Calculated properties

- (100) ordered In₀.₄Ga₀.₆As surface (C2, #5), 18.5 Å thick film: HSE06@PBE calculated band-gap energy 1.43 eV [expt.: In0.4Ga0.6As (alloy, F-43m): band gap = 0.9 eV (polycrystal, direct, n-type, extrapolated to 0 K, optical absorption)]
- zirconium disulfide (ZrS₂), S_Zr⁰ in a sheet, supercell of 36 atoms: DFT-LDA distance between the outermost atomic planes 2.931 Å, average outward displacement of the defect's nearest neighbors -0.097 Å, maximum change in position of a host atom 0.189 Å
- alpha-beryllium chloride, Br_Cl, sublattice concentration 1/20: HSE06@PBE calculated largest spacing between adjacent energy levels near the Fermi level 7.522 eV, calculated electronic gap between occupied and empty levels 7.522 eV
- lithium niobate (LiNbO₃) (C2/c, #15), (001) slab, 14.7 Å thick film: HSEsol calculated band-gap energy 4.10 eV [expt.: bulk LiNbO3 (R3c): band gap = 4.0 eV (approximate value)]
- AlGaO3 (R3c), neutral Ga vacancy, 40-atom cell: PBE+D3(BJ) net spin magnetization integrated over the cell 3 μB, maximum local spin moment 0.411 μB
- SrMn2As2 (P-3m1): DFT (PBEsol) (remark: not the ground state) DOS within ~0.2 eV of EF 0.725 states/eV per atom, spin polarization P close to the Fermi level 2.20 %, maximum local spin moment 2.282 μB [expt.: SrMn2As2 (trigonal CaAl2Si2-type, P-3m1): ordered moment = 3.6 μB (for Mn, neutron diffraction)]
- TiZrNTe2, sheet: r2SCAN+D3(BJ) DOS within ~0.4 eV of EF 0.414 states/eV per atom
- cobalt cadmium arsenide (CoCdAs) (P4/nmm, #129), (100) slab, 8.0 Å thick film: DFT (PBEsol) WF 4.43 eV
- magnesium metagermanate (MgGeO₃) (C2/m, #12), (100) slab, 6.2 Å thick film: rigid-ion Morse (force field) E_surf 0.68 J/m2
- Sr2ZrTiO6 (I4/m), (100) surface, 5.6 Å film: DFT (PBEsol) E_surf 0.99 J/m2
- scandium indium gallium nitride (Sc₃InGa₂N₆) (C2/m, #12): PET-OMAD-S (machine-learned potential) formation energy per atom -1.03 eV per atom
- cuprite cuprous oxide, Cd_Cu, sublattice concentration 1/16: DFT (PBE) a-axis length 4.378 Å, average nearest-neighbor distance at the 2-coordinate dopant site 2.281 Å, atomic volume change ΔΩ/Ω0 4.097 %
- WMoSe₂Te₂ (P3m1, #156), Ta_W, sublattice concentration 1/4: rev-vdW-DF2 a-axis length 3.446 Å, lattice parameter c 13.37 Å, average nearest-neighbor distance at the 6-coordinate dopant site 2.672 Å, atomic volume change ΔΩ/Ω0 0.381 %
- manganese cobalt fluoride (MnCoF₄) (Cmm2, #35), O_F (next to 2 Co and 1 Mn), sublattice concentration 1/16: DFT (PBE) net spin magnetization integrated over the cell 1 μB, maximum local spin moment 4.539 μB
- ordered Sn₀.₂Si₀.₈C (R3m, #160), N_C (site 3 of 5), sublattice concentration 1/20: DFT-LDA (remark: doubtful) calculated largest spacing between adjacent energy levels near the Fermi level 0.464 eV
- aluminum nitride (AlN) (F-43m, #216), (110) slab, 10.9 Å thick film: r2SCAN+D3(BJ) (remark: doubtful: it includes the strain energy of another functional's geometry) E_surf 2.70 J/m2
- magnesium titanium nitride (MgTiN₂) (Pnma, #62), vanadium replacing Ti, x_V = 25%: DFT (r2SCAN) a-axis length 6.045 Å, unit-cell parameter b 4.242 Å, lattice parameter c 7.040 Å, average nearest-neighbor distance at the 5-coordinate dopant site 1.989 Å, atomic volume change ΔΩ/Ω0 -1.388 %
- tungsten molybdenum indium arsenide (WMoIn₂As₂) (C2/m, #12), (100) slab, 9.3 Å thick film: optB86b-vdW WF 4.22 eV
- (100) CsNa₂BO₃ surface (Pmmn, #59), 14.7 Å thick film: HSE06@PBE calculated minimum direct energy gap 3.768 eV
- (110) rock-salt lanthanum arsenide surface, 11.0 Å thick film: DFT (r2SCAN) WF 3.32 eV
- titanium molybdenum nitride (TiMoN₂) (P-6m2, #187): rSCAN DOS within ~0.4 eV of EF 0.301 states/eV per atom
- Ni-Al compound NiAl₅ (P2/m, #10): DFT (r2SCAN) a-axis length 4.733 Å, unit-cell parameter b 2.803 Å, lattice parameter c 6.554 Å
- sodium silver chloride (Na₃Ag₂Cl₅) (C2/m, #12): DFT (PBE) a-axis length 13.13 Å, unit-cell parameter b 4.027 Å, lattice parameter c 9.791 Å, crystal density 3.400 g/cc, average nearest-neighbor distance 2.815 Å, lattice angle β of the conventional cell 119.3 degrees
- fluorite CdF2 (Fm-3m), (110) surface, 21.0 Å film: DFT (PBEsol) E_vac − E_CBM 4.60 eV [expt.: CdF2 (fluorite, Fm-3m): electron affinity = 4 eV (single crystal, photoemission yield)]